First-principles data

compound & symmetry & case & functional & remark & result & measured \\
\hline
thortveitite-type Mg2As2O7 & C2/m & +1% uniaxial strain along [100] & r²SCAN & - & theoretical energy band gap 4.15 eV & - \\
RhPtAl2 & No. 123 & biaxial ε_∥ = -0.75%, (001) plane & PET-MAD-S 1.6 (machine-learned potential) & - & minimum optical phonon frequency ω_min at the Γ point (imaginary modes negative) 100.7 cm-1 & - \\
rhombohedral aluminium carbide & No. 166 & - & r²SCAN & - & effective mass of electrons 0.35 m0 & - \\
Li4AsH & No. 88 & - & PET-MAD-S 1.6 (machine-learned potential) & - & mean atomic volume 15.3 Å³/atom & - \\
Heusler FeCo2In & Fm-3m & +1% uniaxial strain along [111] & PBEsol & - & net magnetic moment μ 1.27 Bohr magnetons per atom & - \\
PtMn & No. 123 & - & PET-OMat-S (machine-learned potential) & doubtful: it relaxed to a cell whose proportions differ from the given one's by over 8% & E_form -0.38 eV atom⁻¹ & - \\
PbSnHf2O6 & No. 123 & - & revPBE & - & E_form -2.46 eV atom⁻¹ & - \\
Sr2PbTiO6 & P4mm & +4.5% shear strain between [110] and [001] & LDA & doubtful: it relaxed to a cell whose proportions differ from the given one's by over 8% & direction-averaged hole mass m_h (harmonic mean) 1.469 m0; strain energy E_s 4.669 meV per atom; shear component of the stress tensor 2.451 GPa & - \\
L10 NiCu & - & biaxial ε_∥ = +4.5%, (100) plane & r²SCAN & - & minimum optical phonon frequency ω_min at the Γ point (imaginary modes negative) 165.5 cm-1 & - \\
Al3BSb4 & P-43m & -3% uniaxial strain along [001] & PBE & - & strain energy E_s 4.588 meV per atom; uniaxial stress (tension positive) -1.791 GPa & - \\
PbO & - & sheet, +2% uniaxial strain along a shortest lattice vector & PBE+D3(BJ) & - & theoretical lowest direct bandgap 2.934 eV & - \\
SiSn & No. 216 & - & r²SCAN & - & mean atomic volume 27.2 Å³/atom & - \\
TiPdSi2 & No. 26 & - & PET-MAD-S 1.6 (machine-learned potential) & - & minimum optical phonon frequency ω_min at the Γ point (imaginary modes negative) 65.20 cm-1 & - \\
Bi2SbS3 & P-3m1 & at 2 GPa & LDA & - & mean atomic volume 22.3 Å³/atom & - \\
WTi2V2C5 & No. 160 & biaxial ε_∥ = +1.6%, (0001) plane & PBE & - & ε_⊥ (normal to the (0001) plane) -0.981 % & - \\
GaAl5As6 & No. 25 & - & PBEsol & without LO-TO splitting & highest phonon wavenumber at q = 0 (without LO–TO splitting) 378 cm-1 & - \\
GeInSbSe4 & - & 2D sheet & PBEsol & - & ionization energy 5.44 eV & - \\
akimotoite (MgSiO3) & R-3 & -1% uniaxial strain along [0001] & PET-OMat-S (machine-learned potential) & - & minimum optical phonon frequency ω_min at the Γ point (imaginary modes negative) 274.2 cm-1 & - \\
LuAuPF & No. 160 & - & PET-MAD-S 1.6 (machine-learned potential) & without LO-TO splitting & highest phonon wavenumber at q = 0 (without LO–TO splitting) 349 cm-1 & - \\
SnGeSe2 & - & 2D sheet, in-plane strain: +3.6%, biaxial & LDA & - & direction-averaged hole mass m_h (harmonic mean) 0.324 m0; strain energy E_s 18.73 meV per atom; average in-plane stress σ_2D (+ tensile, − compressive) 3.569 N/m & - \\
Sc4In3N7 & No. 166 & R-3m ordering, 43% unlike pairs & WC & - & effective mass of electrons 0.69 m0 & - \\
HgSbNI2 & No. 38 & - & rev-vdW-DF2 & - & E_form 0.28 eV atom⁻¹ & - \\
wurtzite indium(III) nitride & - & - & PET-MAD-S 1.6 (machine-learned potential) & without LO-TO splitting & highest phonon wavenumber at q = 0 (without LO–TO splitting) 572 cm-1 & InN (F-43m): highest zone-centre phonon 457 cm⁻¹ (film, Raman scattering) \\
NdRh3C & Pm-3m & -0.75% biaxial strain in the (001) plane & PBEsol & - & mean atomic volume 14.4 Å³/atom & - \\